Simulation summary

| Formula | Symmetry | System | Method | Remark | Result | measured |
|---|---|---|---|---|---|---|
| Sr4As2O | #139 | +1.5% [110] uniaxial strain | PBEsol | - | lattice parameter along the a axis 4.843 angstrom; c-axis lattice parameter 16.16 angstrom; calculated density 4.525 g/cm3; average distance from each atom to its closest neighbor 2.720 angstrom; minimum first-shell distance around Sr 2.421 angstrom; longest Sr–X distance (X = first-shell neighbor) 3.090 angstrom | unstrained Sr4As2O (I4/mmm): a = 4.831 Å |
| LaLuAl2O6 | #123 | - | r²SCAN+D3(BJ)-ATM | without LO-TO splitting | highest phonon wavenumber at q = 0 (without LO–TO splitting) 847 cm-1 | - |
| CdZnIn4O8 | #216 | uniaxial ε_[001] = +1.5%, ε_⊥ = 0 | r2SCAN | - | total energy per atom referenced to zero strain 1.607 meV per atom; uniaxial tensile stress (negative in compression) 2.917 GPa | - |
| Ga2SiO5 | #62 | - | HSE06@PBE | - | calculated minimum direct band gap 5.039 eV | - |
| Y2C2IBr | - | sheet, +3% uniaxial strain in its plane, at right angles to a shortest lattice vector | PBE | - | total energy per atom referenced to zero strain 3.504 meV per atom; 2D uniaxial stress σ (positive in tension) 1.833 N/m | - |
| Hf2ZrTiS8 | #10 | - | PBE+D3(BJ) | - | formation energy per atom -1.61 eV per atom | - |
| Pb4HgSnTe6 | #164 | - | PBE | doubtful: the cell is unstable against strain in DFT | C11 -44.02 GPa; C12 132.0 GPa; C13 30.43 GPa; C33 56.73 GPa; C44 -229.7 GPa | - |
| In5AlP6 | #156 | - | SCAN | doubtful: it includes the strain energy of another functional's geometry | formation energy per atom -0.40 eV per atom | - |